With r2SCANh, we obtain for marcasite-type ruthenium diantimonide a calculated direct band gap of 1.01 eV, a calculated band gap including spin-orbit coupling of 0.59 eV, a density of 8.98 g/cm³ and a signed distance to the hull of all other phases (positive above) of -173 meV/atom. In experiments on RuSb2 (Pnnm), the smallest direct gap is 0.79 eV (orthorhombic marcasite-type, single crystal, along c, infrared reflectivity), the band gap is 0.29 eV (marcasite, single crystal, electrical resistivity) and the density is 9.063 g/cm³ (loellingite, 298 K).

With r2SCAN, we obtain for Na₂Mg₂C₁₂O₁₂·2H₂O (P2₁/c, #14) a magnetization M of 0.00 μB/atom.

Calculations on PtTe (R-3m, #166) with r2SCAN+D4 yield a depth of the highest occupied state below the vacuum level in an isolated layer of 4.72 eV, a work function difference ΔΦ between the two faces of a free-standing layer of 0.00 eV, a calculated E_g(monolayer) − E_g(bulk) of 0.00 eV and a net sheet magnetisation of a free-standing layer of 0 μB per nm².

Calculations on CaCu₂Si(110) (Pnma, #62) with r2SCAN yield a non-dissociative H₂O adsorption energy with the r2SCAN functional of -0.97 eV.

Calculations on a neutral vanadium vacancy defect in VMo₂O₆ (P4₂/mnm, #136) (V-rich) with r2SCAN yield a formation enthalpy of 4.94 eV.

Calculations on the (10-10) surface of Cu2InGaO4 (P-3m1) with r2SCAN yield a surface energy γ of 0.68 J m-2.

Calculations on the (113) facet of WGe₂ (tungsten digermanide) (Pnma, #62) with r2SCAN yield a WF of 4.54 eV.

With r2SCAN, we obtain for SmCuAl (P-62m, #189) a cell volume per atom of 19.8 Å^3/atom.